Simulation summary

Q: What does LAK give for titanium tungsten nitride (TiW$_3$N$_2$) [Imm2] (remark: doubtful: it includes the strain energy of another functional's geometry)?
A: The E$_f$ is -0.4 eV per atom.

Q: What does PBE+U give for iron cobalt molybdenum oxide (Fe$_2$CoMo$_3$O$_{12}$) [Cmm2]?
A: The E$_f$ is -1.9 eV per atom.

Task: estimate the GGA-PBE result for Ta4MoWCo2 [P4/mmm] (+0.75% biaxial strain in the (110) plane).
Answer: atomic volume 16 Å³/atom

Q: What does PET-OMAD-S (machine-learned potential) give for ordered Si$_{0.5}$Ge$_{0.5}$ [P6$_3$mc] ((11$\bar{2}$0) plane strained biaxially by -3%)?
A: The atomic volume is 20 Å³/atom.

Task: estimate the GFN1-xTB (tight binding) result for 2H-SiC [P63mc] (+0.5% biaxial strain in the (0001) plane).
Answer: total energy per atom referenced to zero strain 0.859 meV atom⁻¹ and mean biaxial stress (tension positive) 2.406 GPa

Task: estimate the PET-OMat-S (machine-learned potential) result for In$_2$Hf$_4$CN [P$\bar{3}$m1].
Answer: E$_f$ -0.9 eV per atom

Task: estimate the HSE06@PBE result for In2Al2P3As [Amm2] (on the lattice of Ga2Al2P3As).
Answer: computed lowest direct band-gap energy E$_{dir}$ 2.185 eV

Q: What does PBE+D3(BJ) give for LiAsSe$_2$ [Cm]?
A: The computed band-gap energy is 0.4 eV.
In experiments on LiAsSe2 (Cc), the band gap is 1.06 eV (powder).

Task: estimate the GGA-PBE result for cadmium zinc sulfide (Cd$_5$ZnS$_6$) [Cm].
Answer: m$_h$* (harmonic average over directions) 0.304 m0

Q: What does LDA give for ordered PbGeSe$_{1.5}$Te$_{1.5}$ [Cm] (uniaxially strained by +4.5% along [010])?
A: The unit-cell parameter a is 18.73 angstrom, the unit-cell edge length b is 4.238 angstrom, the c lattice constant is 6.902 angstrom, the ρ is 7.421 g/cm3, the mean nearest-neighbor separation is 2.765 angstrom and the shortest Te–X distance (X in the first shell) is 2.753 angstrom.

Q: What does MACE-MPA-0 (machine-learned potential) give for B$_2$AsSb [P$\bar{4}$m2]?
A: The bulk elastic modulus is 129 GPa.

Q: What does GGA-PBEsol give for vanadium niobium oxide (VNbO$_4$) [I$\bar{4}$m2] ((001) plane strained biaxially by -0.5%)?
A: The near-Fermi-level density of states (DOS, window half-width ≈ 0.2 eV) is 0.534 states/eV per atom, the electron spin polarization in an energy window around E$_F$ is 88.98 %, the largest local spin magnetic moment μ$_{spin}$ is 1.649 μ_B, the total energy per atom referenced to zero strain is 0.246 meV atom⁻¹ and the mean biaxial stress (tension positive) is -1.278 GPa.